First-principles data

LaNiSi (space group No. 43) | PBEsol | density of states within about 0.4 eV of the Fermi level 0.789 states/eV per atom
L12 TiCo3 (space group Pm-3m), -1.5% biaxial strain in the (001) plane | r²SCAN (remark: doubtful) | net magnetic moment 0.70 μB per atom
AlCo2NiPtSi (space group No. 24), biaxially strained by -0.5% in the (100) plane | r²SCAN (remark: without LO-TO splitting) | highest zone-center phonon frequency 435 cm⁻¹
Au5Pt (space group No. 65), biaxially strained by -2.4% in the (100) plane | AM05 | density of states within about 0.2 eV of the Fermi level 0.291 states/eV per atom
HgPbS2 (space group No. 115) | TPSS | volume 31.6 Å³ per atom
Pd2Sn3 (space group No. 164), same cell size and shape as Pd2Ga3 | SG4 | lowest optical phonon at the zone centre (negative if imaginary) 114.1 cm⁻¹
AlCuHfNi (space group No. 186) | HSE06 | volume 14.7 Å³ per atom
rhombohedral Sb (space group R-3m), -1.5% biaxial strain in the (10-10) plane | HSE06 (remark: without LO-TO splitting) | highest zone-center phonon frequency 166 cm⁻¹ [experiment: unstrained Sb (rhombohedral beta-phase (grey arsenic type), R-3m): highest zone-centre phonon 149.2 cm⁻¹ (Raman spectroscopy)]
BeSe2Zn (space group No. 122) | DD-r2SCANH | theoretical smallest direct gap 3.986 eV
S3SeV2 (space group No. 6) | r2SCAN+rVV10+SOC | density of states within about 0.2 eV of the Fermi level 0.357 states/eV per atom | largest spin moment on one atom 1.210 μB | largest orbital moment on one atom, in size 0.018 μB
AsLi2PZn2 (space group No. 8), uniaxial [100] strain of +1.2% | PBEsol (remark: doubtful) | mean electronic relative permittivity 12.69 | long-wavelength refractive index (mean over directions) 3.563
ScAl3N4 (space group Pm) | HSE06+BSE | binding energy of the lowest direct exciton 0.787 eV | energy of the lowest bright exciton 4.497 eV | refractive index at 589 nm with excitons 2.274
bcc vanadium | HSE06 | volume 13.0 Å³ per atom [experiment: volume 13.85 Å³/atom (diffraction)]
SSc2Se3Y2 (space group No. 6), biaxially strained by -3% in the (001) plane | PET-OMat-S (machine-learned potential) | lowest optical phonon at the zone centre (negative if imaginary) 97.22 cm⁻¹
InLu2OSc (space group No. 123) | OFR2 | density of states within about 0.2 eV of the Fermi level 0.677 states/eV per atom
NaTlSeTe (space group I212121) | r²SCAN | bulk modulus 21 GPa
PbSSeSn (space group No. 12) | r²SCAN (remark: without LO-TO splitting) | highest zone-center phonon frequency 198 cm⁻¹
HgTe5Zn4 (space group No. 119), at 6 gigapascals | r²SCAN (remark: without LO-TO splitting) | highest zone-center phonon frequency 218 cm⁻¹
STe3Zn4 (space group No. 8) | r2SCAN+SOC | formation energy -0.62 eV per atom
IrSiTa (space group No. 216) | DSH | theoretical band gap 1.31 eV
Ge2N2O (space group No. 44) | r²SCAN | lattice constant a 3.070 Å | lattice constant b 9.231 Å | lattice constant c 4.876 Å | density 4.549 g/cm³ | mean distance to the nearest neighbour 1.789 Å | shortest distance from Ge to its first shell of neighbours 1.762 Å
LiRhPdZn (space group F-43m) | PBEsol | volume 12.9 Å³ per atom
AlAsHNa (space group No. 186), at 12 gigapascals | PET-MAD-S 1.6 (machine-learned potential) | volume 14.9 Å³ per atom
Zr4AuInN2 (space group P-6m2) | r²SCAN | formation energy -1.22 eV per atom
PdCo3Si4 (space group R3) | vdW-DF | density of states within about 0.2 eV of the Fermi level 0.431 states/eV per atom
In4Pd3Pt (space group No. 6) | PBEsol | lowest optical phonon at the zone centre (negative if imaginary) 63.19 cm⁻¹
Ca2HN2 (space group No. 15), same cell size and shape as Ba2N2H | LDA | theoretical band gap 0.00 eV
cubic germanium telluride (space group No. 225) | HSE06 (remark: doubtful: it includes the strain energy of another functional's geometry) | formation energy -0.01 eV per atom [experiment: GeTe (R3m): formation enthalpy -7.8 kcal/mol, or -0.169 eV/atom (298 K)]
Al2GaInN4 (space group No. 166), uniaxial [0001] strain of -1% | HSE06 | theoretical band gap 3.43 eV
Li2Na2O4Ti (space group No. 12) | RS-DDH+SOC | theoretical band gap 5.29 eV
Al2H3Rb3Sb3Sc (space group No. 146) | r2SCAN0 | energy of mixing from RbScSbH and RbAlSbH in the P3m1 structure 18.45 meV/atom
Y4AlGaSi4 (space group C2/m) | r2SCAN-L | volume 20.2 Å³ per atom